Simulation summary

[DFT (LDA)] rutile (titanium dioxide): average volume per atom = 10 Å³/atom [measured: volume = 10.38 Å³/atom (diffraction)]
[DFT-PBE] tetragonal CdO6Zn5 [P-4m2, no. 115], on the lattice of MgZn5O6: mean NN distance = 1.987 angstrom, average of the 4 shortest interatomic distances from the Cd site = 2.176 angstrom
[DFT-PBEsol] tetragonal SrTiO3 [I4/mcm], -1.5% biaxial strain in the (001) plane: out-of-plane strain ε⊥ for the (001) orientation = 1.111 %
[PBE0@PBE] ordered GeTe0.75S0.25, 2D sheet, +1.6% biaxial strain in its plane: theoretical minimum direct energy gap = 2.160 eV
[DFT-PBE] rhombohedral indium [R-3m, no. 166] (remark: doubtful: it relaxed to a cell whose proportions differ from the given one's by over 8%): average volume per atom = 28 Å³/atom [measured: In (I4/mmm): volume = 26.02 Å³/atom (diffraction)]
[CHGNet 0.3.0 (machine-learned potential)] BeAl [P-6m2], at 8 GPa: average volume per atom = 12 Å³/atom
[DFT-PBEsol] GeI2LaSc, 2D sheet, on the lattice of LaYGeI2: hole conductivity effective mass (directional harmonic mean) = 0.425 m_e
[PET-OMat-S (machine-learned potential)] inverse spinel magnesium orthostannate [Imma, no. 74]: VRH shear modulus G = 67.68 GPa, E_Hill = 173.0 GPa, Poisson's ratio (Voigt–Reuss–Hill average) = 0.278, polycrystalline longitudinal elastic wave velocity vl = 6.933 km s⁻¹, transverse wave speed cT in a polycrystalline solid = 3.844 km s⁻¹, θD from elastic constants = 557.1 K [measured: Mg2SnO4 (spinel, Fd-3m): longitudinal speed of sound = 6.83 km/s (polycrystal), transverse speed of sound = 3.91 km/s (polycrystal)]